Calculated properties

r²SCAN gives tetragonal Zr3HfSe8 (P-4m2) a formation energy of -1.27 eV/atom.
r²SCAN gives trigonal TlInF6 (P-3) (remark: doubtful: it relaxed to a cell whose proportions differ from the given one's by over 8%) a formation energy of -2.39 eV/atom.
rSCAN gives MgAgScSe3 (Cm) (remark: doubtful: it includes the strain energy of another functional's geometry) a formation energy of -1.24 eV/atom.
PBEsol predicts that NbV2Pb6 (C222) has a formation energy of 0.42 eV/atom.
PBEsol gives SnGeS2 (R-3m) a formation energy of -0.35 eV/atom.
RPA@PBEsol gives rhombohedral NiCo (R-3m) (remark: doubtful: it includes the strain energy of another functional's geometry) a formation energy of 0.00 eV/atom.
LDA predicts that hexagonal Au2Ni7 (P-62m) (remark: doubtful: it includes the strain energy of another functional's geometry) has a formation energy of 0.21 eV/atom.
vdW-DF2 gives IrGe (F-43m) a formation energy of -0.04 eV/atom. In the lab, IrGe (Pnma) shows a formation enthalpy of -0.3431 eV/atom (direct synthesis calorimetry).
rSCAN predicts that trigonal In3Co3Pd4Ni2 (P3m1) (remark: doubtful: it includes the strain energy of another functional's geometry) has a formation energy of -0.13 eV/atom.
PBEsol gives ScTi5Fe4Cu2 (I4/mmm) a formation energy of -0.28 eV/atom.
PET-OMat-S (machine-learned potential) predicts that monoclinic PbMn16Ge (C2/m) has a formation energy of 0.10 eV/atom.
r2SCAN+D3(BJ) gives InAlTeSe2 (Cm) a formation energy of -0.69 eV/atom.
WC gives rhombohedral MoAl6O12 (R-3) (remark: doubtful: it includes the strain energy of another functional's geometry) a formation energy of -2.82 eV/atom.
OFR2 gives YLuAl2O6 (P4/mmm) a formation energy of -3.26 eV/atom.
PBEsol gives monoclinic Au5Ir (C2/m) a formation energy of 0.19 eV/atom.
LDA gives MnPtNiGa (F-43m) (remark: doubtful: it includes the strain energy of another functional's geometry) a formation energy of -0.26 eV/atom.
LDA gives ScRhSi (Pnma) (remark: doubtful: it includes the strain energy of another functional's geometry) a formation energy of -1.18 eV/atom.
PBEsol gives trigonal RhSrNaF6 (P312) a formation energy of -2.63 eV/atom.
OFR2 predicts that hexagonal Mn5Ge (P-62m) (remark: doubtful: it includes the strain energy of another functional's geometry) has a formation energy of 0.04 eV/atom.
MACE-MPA-0 (machine-learned potential) predicts that monoclinic HgMg5O6 (C2/m) has a formation energy of -2.34 eV/atom.
PET-MAD-S 1.6+D3(BJ) (machine-learned potential) predicts that rhombohedral CdSb2S4 (R-3m) has a formation energy of -0.46 eV/atom.
PET-OMat-S (machine-learned potential) gives cubic Fe6Hf2B (Fm-3m) a formation energy of -0.18 eV/atom.
optB88-vdW predicts that TiMoTaSe6 (P3m1) (remark: doubtful: it includes the strain energy of another functional's geometry) has a formation energy of -0.79 eV/atom.
OFR2 gives monoclinic MoCr2WTi2 (C2/m) a formation energy of -0.01 eV/atom.
LDA predicts that rhombohedral SnAsS3 (R-3) (remark: doubtful: it includes the strain energy of another functional's geometry) has a formation energy of -0.27 eV/atom.
rMS-RPBEl gives cubic GaGeBi2 (Fm-3m) a formation energy of 0.19 eV/atom.
LDA predicts that W3MoO12 (Cm) (remark: doubtful: it includes the strain energy of another functional's geometry) has a formation energy of -2.46 eV/atom.
r²SCAN gives trigonal Ga6P3AsSb2 (P3m1) a formation energy of -0.34 eV/atom.
r²SCAN predicts that triclinic Sc4SrBaO8 (P1) (remark: doubtful: it includes the strain energy of another functional's geometry) has a formation energy of -3.45 eV/atom.
LDA gives triclinic C6H6Br2As2O (P-1) (remark: doubtful: it includes the strain energy of another functional's geometry) a formation energy of -0.01 eV/atom.
r²SCAN gives orthorhombic PtZnO3 (Cmmm) a formation energy of -0.98 eV/atom.
r²SCAN gives trigonal CuTiB (P-3m1) a formation energy of -0.46 eV/atom.